SevenNet-0 (machine-learned potential) gives N3TiW2 (Cm) a volume of 10.3 Å³ per atom.

MACE-MPA-0 (machine-learned potential) predicts that Al2Mo (P4/mmm) has a volume of 19.1 Å³ per atom.

r2SCAN+D3(BJ) predicts that S3SeVW (P3m1) (+1% biaxial strain in the (0001) plane) has a volume of 18.6 Å³ per atom.

HSE06 hybrid DFT gives MgO3V (Cmcm) a volume of 13.8 Å³ per atom. Measurements on MgO3V (Cmmm) find a volume of 13.88 Å³/atom (diffraction).

r2SCAN meta-GGA gives Al4BGaP6 (Cm) a volume of 18.9 Å³ per atom.

DFT-LDA gives BaZnNiGa (R3m) a volume of 21.5 Å³ per atom.

vdW-DF2 gives LaAgOSe (P4/nmm) (+2% uniaxial strain along [001]) a volume of 22.4 Å³ per atom.

r2SCAN meta-GGA predicts that Ca2LaNi (P4mm) has a volume of 31.0 Å³ per atom.